Calculated properties

Compound & Symmetry & Case & observed & Functional & Result \\
\hline
CdZr(AsO4)2 & C2/m & - & - & r²SCAN+rVV10 & electrons' distance to the next band at their edge 0.85 eV; holes' least distance to the next band, among the states near their edge 0.41 eV; hole mass in the lightest direction 1.18 mₑ; hole mass in the heaviest direction 36.21 mₑ; distance from the holes' edge to the other spin's 0.00 eV; holes' distance to the next band at their edge 0.96 eV \\
orthorhombic cesium calcium iodide & Pnma, No. 62 & ion: Mn2+ & - & a hybrid's calculation of manganese's light (HSE06 ΔSCF on r²SCAN+U's structure, scaled to measurement) & energy of Mn²⁺'s emission 2.177 eV \\
GdPd2Al3 & P6/mmm & (20-21) surface & - & r2SCAN & work function 4.00 eV \\
InScSe$_{2}$ & R$\bar{3}$m, No. 166 & $\mathrm{Va_{Se}}^{0}$ & - & r2SCAN & change of the net moment by a vacancy 0.00 μB \\
Rh2InGa & P4/mmm & - & - & r2SCAN & bulk modulus 188 GPa \\
Mg$_{3}$Si$_{2}$ & P4/mbm, No. 127 & $\mathrm{S_{i}}$ & - & r2SCAN & volume that one added S atom takes up 19.4 Å³; change of the cell's net moment with one S atom added 0.00 μB \\
magnesium oxide & - & - & band gap 7.8 eV (magnesia) & DD-r²SCANH & calculated band gap 8.63 eV \\
In$_{4}$PdSr & Cmcm, No. 63 & - & - & r²SCAN+rVV10 & bulk modulus 60 GPa \\
Y12Bi3NbO28 & C2/m & - & - & r²SCANh & calculated band gap 3.13 eV \\
PdNa$_{3}$As$_{3}$ & Pnma, No. 62 & - & - & r2SCAN & volume 23.0 Å³ per atom \\
AgBiW2O8 & C2/m & - & - & r2SCAN & volume 13.4 Å³ per atom \\
Cd$_{3}$Na$_{2}$Cl$_{8}$ & R$\bar{3}$m, No. 166 & - & - & r²SCAN+rVV10 & bulk modulus 27 GPa \\
scandium digermanide & Cmcm, No. 63 & - & - & PBEsol & density 5.92 g/cm³; energy above competing phases -35 meV/atom; states at Fermi level 0.37 per eV per atom \\
Hg4TeSe3 & Pmn21 & neutral Hg vacancy, Hg-rich & - & r²SCAN+rVV10 & formation energy 1.37 eV \\
tantalum borate & I4$_{1}$/amd, No. 141 & - & - & r²SCAN+rVV10 & shear modulus 174 GPa; Young's modulus 438 GPa \\
alpha-manganese sulfide & Fm$\bar{3}$m, No. 225 & $\mathrm{Va_{Mn}}^{0}$ & - & r²SCAN+rVV10 & change of the net moment by a vacancy 3.05 μB \\